DFT results

We ran DFT-PBEsol on tetragonal potassium azide and found that its B0 is 23 GPa. Experimentally, it has a bulk modulus of 18.6 GPa (powder, X-ray equation of state).
We ran DFT-r2SCAN on an Au_Pt center (site 4 of 4) in Pd2Pt9V [P4/mmm] (substituted fraction x = 1/36) (remark: doubtful) and found that its total magnetization of the cell is 3.004 μ_B.
When the (11-20) surface of KLiS [P63/mmc] (8.3 Å film) is calculated with r2SCAN+D3(BJ)-ATM, the calculated minimum direct band gap is 2.960 eV.
When Pb4MgS4Se(100) [Imm2] (slab thickness = 4.1 Å) is calculated with mBEEF (remark: doubtful: it includes the strain energy of another functional's geometry), the γ_surf is 0.21 J m-2.